{"formula": "NbRh2Hg", "sg": "Fmmm", "xc": "DFT (r2SCAN)", "volume per atom [Å³/atom]": 15.9}
{"formula": "RbAgAu2Se2", "sg": "C2/m", "xc": "DFT (LDA)", "volume per atom [Å³/atom]": 26.5}
{"formula": "B4PAsSb2", "sg": "R3m", "xc": "hybrid DFT (HSE06)", "volume per atom [Å³/atom]": 15.2}
{"formula": "Ba4Mg2PdAuSn4", "sg": "Imm2", "xc": "DFT (r2SCAN)", "volume per atom [Å³/atom]": 33.4}
{"formula": "Hf3GeC", "sg": "Cmcm", "xc": "hybrid DFT (HSE06)", "volume per atom [Å³/atom]": 16.7}
{"formula": "TaCr2", "sg": "I41/amd", "xc": "MS-PBEl", "volume per atom [Å³/atom]": 13.5, "lab value": "TaCr2 (P63/mmc): volume 14.11 Å³/atom (diffraction)"}
{"formula": "YVO4", "sg": "I41/amd", "case": "+1.5% uniaxial strain along [001]", "xc": "DFT-PBEsol", "volume per atom [Å³/atom]": 13.2, "lab value": "unstrained YVO4 (I41/amd): volume 13.28 Å³/atom (diffraction)"}
{"formula": "Al5N2PAs2", "sg": "R3m", "case": "at 2 GPa", "xc": "N12", "volume per atom [Å³/atom]": 16.0}